r2SCAN run on (100) rutile SnO2 surface (P42/mnm), 9.5-Å-thick slab finished: computed smallest direct gap = 2.233 eV [observed: bulk SnO2 (rutile, P42/mnm): band gap 3.5 eV]
PBE0@PBE run on (110) α-SnS surface, 7.6-Å-thick slab finished: computed smallest direct gap = 2.286 eV [observed: bulk SnS (orthorhombic puckered-layer (Pmcn), Pnma): smallest direct gap 1.28 eV (300 K, polarized reflection/transmission)]
HSE06@PBE run on (11-20) ordered Al0.5Ga0.5N surface (P3m1), 4.8-Å-thick slab finished: computed smallest direct gap = 2.716 eV
revPBE+D3(BJ) run on (110) ordered SnS1.5Te0.5 surface (Imm2), 10.9-Å-thick slab finished: computed smallest direct gap = 0.312 eV
PBE0@PBE run on (10-10) wurtzite GaN surface (P63mc), 5.5-Å-thick slab finished: computed smallest direct gap = 3.882 eV [observed: bulk GaN (wurtzite, P63mc): band gap 3.42 eV (300 K)]
HSE06@PBE run on Bi2Te3 (R-3m), free-standing 2D crystal, layer count 1 finished: computed smallest direct gap = 1.838 eV [observed: bulk Bi2Te3 (R-3m): smallest direct gap 0.18 eV]
LDA (VWN) run on epsilon-InSe (remark: doubtful: the gap is so narrow that the bands may be crossed or inverted) finished: computed smallest direct gap = 0.071 eV [observed: band gap 1.31 eV (4 K, near-band-edge photoluminescence peak)]
HSE06 run on ordered GeS0.5Se0.5 (Pmc21), free-standing 2D crystal, 2-layer slab finished: computed smallest direct gap = 1.906 eV [observed: bulk GeS0.5Se0.5 (alloy, Pnma): smallest direct gap 1.38 eV (polarised absorption and photoreflectance)]